Computed values

| compound | symmetry | system | method | remark | result | observed |
|---|---|---|---|---|---|---|
| monoclinic Cu<sub>2</sub>AlGaTe<sub>4</sub> | Pc, monoclinic | - | r2SCANh | - | theoretical minimum vertical band gap 1.478 eV | Cu2AlGaTe4 (alloy, I-42d): band gap 1.65 eV (film, optical absorption) |
| monoclinic InAl<sub>3</sub>BN<sub>5</sub> | Cm, monoclinic | - | vdW-DF | - | theoretical minimum vertical band gap 2.615 eV | - |
| monoclinic BaNa<sub>2</sub>GeSSe<sub>3</sub> | Cm, monoclinic | (001) plane strained biaxially by +2% | DFT-HSE06 | - | theoretical minimum vertical band gap 2.776 eV; hole effective mass (harmonic mean over directions) 1.027 m_0; E(ε) − E(0) 3.547 meV atom⁻¹; average in-plane stress (σ<sub>xx</sub> + σ<sub>yy</sub>)/2 (tensile > 0) 0.947 GPa | - |
| orthorhombic MgCdPb<sub>2</sub>O<sub>4</sub> | Pmm2, orthorhombic | keeping the MgCdSn<sub>2</sub>O<sub>4</sub> lattice | sX-LDA | - | theoretical minimum vertical band gap 1.383 eV; median energy of optical excitations 4.569 eV | - |
| LiAg2TlSe2 | P-3m1 | - | DFT-HSE06 | - | theoretical minimum vertical band gap 0.837 eV; hole effective mass (harmonic mean over directions) 0.360 m_0 | - |
| monoclinic Lu<sub>2</sub>Nb<sub>2</sub>SiO<sub>9</sub> | C2/m, monoclinic | - | DFT-HSE06 | - | theoretical minimum vertical band gap 1.259 eV | - |
| Y3Sc2In2N7 | I4/mmm | - | DFT-r2SCAN | - | theoretical minimum vertical band gap 0.756 eV | - |
| orthorhombic C<sub>10</sub>H<sub>6</sub>N<sub>4</sub>O<sub>4</sub> | Fmmm, orthorhombic | at 0.5 gigapascals | HSE06+D3(BJ) | - | theoretical minimum vertical band gap 3.091 eV | - |
| 3R-LaCuO<sub>2</sub> | - | (11-20)-plane biaxial strain: +3%, cell clamped out of plane | vdW-DF | - | theoretical minimum vertical band gap 2.893 eV | - |
| cubic Cs<sub>2</sub>TlAlCl<sub>6</sub> | Fm-3m, cubic | (111) plane strained biaxially by -0.75% | DD-PBE0 | - | theoretical minimum vertical band gap 6.382 eV | - |
| trigonal SnY<sub>4</sub>S<sub>7</sub> | P-3m1, trigonal | keeping the SnBi<sub>4</sub>S<sub>7</sub> lattice | DFT-HSE06 | - | theoretical minimum vertical band gap 2.162 eV | - |
| trigonal Li<sub>2</sub>ThBi<sub>2</sub> | P-3m1, trigonal | at 1 gigapascals | HSE12+SOC | - | theoretical minimum vertical band gap 0.780 eV | - |
| tetragonal LiLuCl<sub>4</sub> | I4<sub>1</sub>/a, tetragonal | (100)-plane biaxial strain: +2.4%, cell clamped out of plane | DFT-HSE06 | - | theoretical minimum vertical band gap 6.301 eV | - |
| orthorhombic MgTiN<sub>2</sub> | Pnma, orthorhombic | - | rSCAN | - | theoretical minimum vertical band gap 0.927 eV | - |
| orthorhombic Cs<sub>2</sub>PdS<sub>2</sub> | Cmc2<sub>1</sub>, orthorhombic | - | DFT-HSE06 | - | theoretical minimum vertical band gap 2.541 eV | - |
| monoclinic Pb<sub>5</sub>SnTe<sub>6</sub> | C2/m, monoclinic | - | LC-ωPBE | - | theoretical minimum vertical band gap 4.620 eV | - |
| triclinic C<sub>10</sub>H<sub>8</sub>BCl<sub>2</sub>N<sub>2</sub> | P-1, triclinic | at 1 gigapascals | r2SCAN0 | - | theoretical minimum vertical band gap 1.081 eV | - |
| trigonal Na<sub>2</sub>Nb<sub>2</sub>Se<sub>3</sub>Te | P3m1, trigonal | - | DD-r2SCANH | - | theoretical minimum vertical band gap 1.418 eV | - |
| ZnS | P63/mmc | - | DFT-HSE06 | - | theoretical minimum vertical band gap 3.034 eV; median energy of optical excitations 7.354 eV | ZnS (β, zincblende, F-43m): band gap 3.84 eV |
| cubic KSbF<sub>6</sub> | Fm-3m, cubic | - | HSE06@PBE | - | theoretical minimum vertical band gap 7.835 eV | - |
| orthorhombic Li<sub>8</sub>SnPbO<sub>8</sub> | Amm2, orthorhombic | - | DD-RSH-CAM | - | theoretical minimum vertical band gap 5.237 eV | - |
| trigonal Mg<sub>2</sub>SnS<sub>2</sub>Te | P3m1, trigonal | - | HSE03 | - | theoretical minimum vertical band gap 1.854 eV | - |
| monoclinic SrP<sub>3</sub> | C2/m, monoclinic | - | MVS | doubtful: the gap is so narrow that the bands may be crossed or inverted | theoretical minimum vertical band gap 0.053 eV | - |
| triclinic ZnIn<sub>3</sub>AsSe<sub>4</sub> | P1, triclinic | - | DFT-HSE06 | - | theoretical minimum vertical band gap 1.690 eV | - |